DFT results

According to DFT (r2SCAN), Ta3Re (space group Fm-3m) has a rigidity modulus of 79 GPa and a modulus of elasticity of 213 GPa. At the DFT (r2SCAN) level, hexagonal GdPdTl (space group #189) shows a rigidity modulus of 30.3 GPa and a modulus of elasticity of 82 GPa. At the DFT (r2SCAN) level, rhombohedral NaTaN2 (space group #166) (treated as non-magnetic) shows a rigidity modulus of 107 GPa and a modulus of elasticity of 258 GPa. According to r2SCAN+U, cubic Mg3MnO4 (space group #221) has a rigidity modulus of 110 GPa and a modulus of elasticity of 268 GPa. According to DFT (r2SCAN), OsO2 (space group P42/mnm) has a rigidity modulus of 108.7 GPa and a modulus of elasticity of 292 GPa. According to DFT (r2SCAN), hexagonal YCuSn (space group #186) has a rigidity modulus of 57.7 GPa and a modulus of elasticity of 141 GPa. According to DFT (r2SCAN), Heusler ScPd2Al has a rigidity modulus of 44 GPa and a modulus of elasticity of 119 GPa. According to r2SCAN+U, layered LiCoO2 (space group #166) has a rigidity modulus of 105 GPa and a modulus of elasticity of 260 GPa. In the lab, it shows a shear modulus of 80 GPa (pulse-echo ultrasound) and a Young's modulus of 191 GPa (nanoindentation). According to DFT (r2SCAN), TaVC (space group Pca21) has a rigidity modulus of 131 GPa and a modulus of elasticity of 338 GPa. At the DFT (PBE) level, V3Ir11 (space group Cmmm) shows a rigidity modulus of 210.1 GPa and a modulus of elasticity of 518 GPa. At the r2SCAN+rVV10 level, triclinic Rb4Pb2Hf3O7 (space group #2) shows a rigidity modulus of 12 GPa and a modulus of elasticity of 31 GPa. According to DFT (r2SCAN), monoclinic AgZnVO4 (space group #7) has a rigidity modulus of 13.3 GPa. At the DFT (PBE) level, rhombohedral Mn3P3N8 (space group #166) shows a rigidity modulus of 205 GPa and a modulus of elasticity of 496 GPa. At the DFT (r2SCAN) level, tetragonal TiV3C4 (space group #139) shows a rigidity modulus of 218 GPa and a modulus of elasticity of 530 GPa. According to DFT (PBE), rhombohedral GdMg4 (space group #166) has a rigidity modulus of 19 GPa and a modulus of elasticity of 48 GPa. At the r2SCAN+rVV10 level, Ra2CdAs2 (space group Pnma) shows a rigidity modulus of 19 GPa and a modulus of elasticity of 48 GPa.